DFT results

Ti2Co3NiAl6 (I4mm), at 3 GPa
functional: HISS
volume per atom: 12 Å3/atom

Ca2PtFeN (P4/mmm)
functional: DFT-PBEsol
volume per atom: 17 Å3/atom

InAlGa2TeSe3 (Cm)
functional: rVV10
volume per atom: 29 Å3/atom

BeAg2GeS4 (I-4)
functional: PET-OMAD-S (machine-learned potential)
volume per atom: 19 Å3/atom

Y$_4$Fe$_4$BC$_3$ (I4mm, no. 107)
functional: PET-OMat-S (machine-learned potential)
volume per atom: 15 Å3/atom

Mg-Ag-Zn compound MgAgZn$_2$ (I-4m2, no. 119)
functional: DFT-r2SCAN
volume per atom: 16 Å3/atom

La-Sc-Pt-Ga compound LaScPt$_2$Ga$_2$ (P-3m1, no. 164)
functional: SCAN+rVV10
volume per atom: 19 Å3/atom

Zn2SnTe2Se2 (P2), at 6 GPa
functional: DFT-HSE06
volume per atom: 26 Å3/atom

indium thallium aluminum antimonide In$_2$TlAl$_2$Sb$_5$ (Imm2, no. 44)
functional: DFT (LDA)
volume per atom: 32 Å3/atom

titanium aluminum bismuth antimonide Ti$_8$Al$_2$BiSb (P-1, no. 2)
functional: PET-OMAD-S (machine-learned potential)
volume per atom: 17 Å3/atom

orthorhombic ZnGeN$_2$ (Pna2$_1$, no. 33), +2% uniaxial strain along [100]
functional: DFT-r2SCAN
volume per atom: 11 Å3/atom
experiment: unstrained ZnGeN2 (Pna21): volume = 11.40 Å³/atom (diffraction)

MgCdTe2 (Amm2)
functional: DFT-HSE06
volume per atom: 35 Å3/atom

Ti2AlC MAX phase (P63/mmc)
functional: DFT-HSE06
volume per atom: 14 Å3/atom

silver zinc indium sulfide AgZnInS$_3$ (Cm, no. 8)
functional: PET-OMAD-S (machine-learned potential)
volume per atom: 22 Å3/atom

zirconium ruthenium silicide ZrRu$_2$Si$_2$ (I4/mmm, no. 139)
functional: PET-OMat-S (machine-learned potential)
volume per atom: 16 Å3/atom

InAl$_4$N$_2$As$_3$ (R3m, no. 160)
functional: DFT-PBEsol
volume per atom: 18 Å3/atom